Simulation summary

When GdS<sub>3</sub>Sc in #62 is calculated with DFT-PBEsol, the theoretical minimum direct band gap is 1.21 eV. In the lab, it shows a band gap of 2.1 eV (optical band gap).

We ran hybrid DFT (HSE06) on spinel CdS<sub>4</sub>Tm<sub>2</sub> (remark: 4f levels left out) and found that its theoretical minimum direct band gap is 2.14 eV. When CdS4Tm2 (Fd-3m) is measured, the band gap is 2.4 eV (spinel).

When KBH4 in P42/nmc is calculated with hybrid DFT (HSE06), the theoretical minimum direct band gap is 7.43 eV.

We ran hybrid DFT (HSE06) on Ba2In2Se5 in Pbca (on the r2SCAN+rVV10 structure) and found that its theoretical minimum direct band gap is 2.36 eV.

We ran HISS on perovskite BaS<sub>3</sub>Zr in #62 (based on the r²SCAN-rVV10 crystal structure) and found that its theoretical minimum direct band gap is 2.24 eV. Experiment gives it a band gap of 1.73 eV (perovskite, direct, UV-Vis and photoluminescence).

We ran PBE0 on LaO<sub>4</sub>P in #14 (at the r²SCAN equilibrium geometry) and found that its theoretical minimum direct band gap is 8.38 eV. As measured, LaO4P (P21/c) has an optical gap of 8.0 eV (host exciton creation energy near 10 K).

We ran BEEF-vdW on GaF3 in R-3c and found that its theoretical minimum direct band gap is 4.67 eV. Experimentally, it has a band gap of 9.6 eV (rhombohedral).

When B<sub>2</sub>HfO<sub>5</sub> in #14 is calculated with B3LYP, the theoretical minimum direct band gap is 6.62 eV.

When chalcopyrite-type P<sub>2</sub>SiZn is calculated with hybrid DFT (HSE06), the theoretical minimum direct band gap is 2.00 eV. Experiment gives it a smallest direct gap of 2.96 eV (chalcopyrite, 298 K, at Gamma).

When ordoñezite (O<sub>6</sub>Sb<sub>2</sub>Zn) (at the r²SCAN equilibrium geometry) is calculated with r2SCAN0, the theoretical minimum direct band gap is 3.95 eV. Experimentally, it has a band gap of 3.35 eV (powder, UV-vis diffuse reflectance).

We ran B3LYP on tetragonal AuCsI<sub>3</sub> perovskite (based on the r²SCAN-rVV10 crystal structure) and found that its theoretical minimum direct band gap is 1.13 eV. Experimentally, it has a band gap of 1.31 eV (mixed-valence double perovskite, direct).

We ran r2SCAN0 on B<sub>6</sub>Ba<sub>2</sub>H<sub>4</sub>O<sub>13</sub> in #4 (at the r²SCAN equilibrium geometry) and found that its theoretical minimum direct band gap is 8.32 eV.

We ran CAM-B3LYP on Nb<sub>2</sub>S<sub>11</sub>Tl<sub>4</sub> in #2 (based on the r²SCAN-rVV10 crystal structure) and found that its theoretical minimum direct band gap is 4.57 eV.

We ran B3LYP on Ba<sub>3</sub>Ho<sub>2</sub>P<sub>4</sub>S<sub>16</sub> in #60 (at the r²SCAN equilibrium geometry) (remark: 4f levels left out) and found that its theoretical minimum direct band gap is 3.82 eV.

When monoclinic HfO<sub>2</sub> (at the r²SCAN equilibrium geometry) is calculated with r2SCAN0, the theoretical minimum direct band gap is 6.88 eV. When it is measured, the smallest direct gap is 5.61 eV (monoclinic, powder, 300 K, diffuse reflectance).

When Cd<sub>3</sub>Cs<sub>2</sub>Te<sub>4</sub> in #72 is calculated with optB86b-vdW, the theoretical minimum direct band gap is 1.57 eV. As measured, Cd3Cs2Te4 (Ibam) has a band gap of 2.45 eV (direct).